Calculated properties

Formula	Space group	Case	Theory	Remark	Result	observed
orthorhombic FePtPd2Ni4	Pmm2, no. 25	neutral vacant Ni site (site 4 of 4), 32-atom supercell at -0.5% (010) epitaxial strain, {100} in tetragonal indexing	PBEsol	-	mean radial shift ⟨Δr⟩ of the defect's first neighbours (negative if inward) -0.022 Å; max. displacement of host atoms 0.069 Å	-
orthorhombic InGaPAs	Pmm2, no. 25	neutral P-on-As antisite defect, 32-site supercell, all Δμ = 0 relative to the elemental phases	PBEsol	-	formation energy E_f -0.1 eV	-
trigonal NiAs2O6	P-31m, no. 162	-	PBE	-	unit-cell edge length a 4.851 Å; unit cell dimension c 4.482 Å; density 5.536 g/cc; mean NN distance 1.893 Å; closest atom–atom distance 1.863 Å	a = 4.758, c = 4.435 Å (neutron powder diffraction)
half-Heusler TaFeSb	-	(110)-oriented surface, thickness t = 10.5 Å	PBE	doubtful	work function 4.2 eV	-